DFT (r2SCAN) predicts that half-Heusler TiCoSb has a lattice parameter along the a axis of 5.853 Å, a mass per unit volume of 7.572 g/cm³, an avg. NN distance rNN of 2.534 Å, a distance from titanium to the closest atom in its first coordination shell of 2.534 Å and a distance from Ti to its farthest first-shell neighbor of 2.534 Å. Experiment gives TiCoSb (F-43m) a = 5.883 Å (C1b half-Heusler, X-ray powder diffraction). DFT (r2SCAN) predicts that TiNiGe2 (Pmn21, #31) (-2.25% equibiaxial strain in (001)) has a lattice parameter along the a axis of 3.772 Å, a lattice parameter b of 5.787 Å, a lattice parameter c of 5.234 Å, a mass per unit volume of 7.319 g/cm³, an avg. NN distance rNN of 2.418 Å and a distance from nickel to the closest atom in its first coordination shell of 2.368 Å.